When orthorhombic Zr3N2 [#70] is calculated with r²SCAN, the ΔHf is -1.60 eV/atom.
We ran r2SCAN+rVV10 on orthorhombic Cs2Te2 [#65] and found that its ΔHf is -1.08 eV/atom.
When orthorhombic La2TiO5 is calculated with r2SCAN+U, the ΔHf is -3.72 eV/atom.
We ran HSE on ZrSnO3 [P21/c] and found that its ΔHf is -2.63 eV/atom.
We ran r²SCAN on monoclinic Hf4V2O13 [#15] and found that its ΔHf is -3.27 eV/atom.
When orthorhombic Ni11Ge3Si3 [#31] is calculated with r²SCAN, the ΔHf is -0.38 eV/atom.
When In2AlN3 [Cc] is calculated with r2SCAN+rVV10, the ΔHf is -0.62 eV/atom.
When HgCdIn6Ge6Sb2O28 [P1] is calculated with r²SCAN, the ΔHf is -1.71 eV/atom.
When Rb2AlBO4 [F-43m] is calculated with r²SCAN, the ΔHf is -2.52 eV/atom.
We ran r²SCAN on KNaBiCu4O8 [Pc] and found that its ΔHf is -1.00 eV/atom.
In the lab, SiSe2 (Ibam) shows a formation enthalpy of -180 kJ/mol, or -0.61 eV/atom (298 K, thermochemical tables). When orthorhombic silicon diselenide (SiSe2) [#72] is calculated with HSE06+D3, the ΔHf is -0.48 eV/atom.
When cubic PtAsP [#198] is calculated with r²SCAN, the ΔHf is -0.68 eV/atom.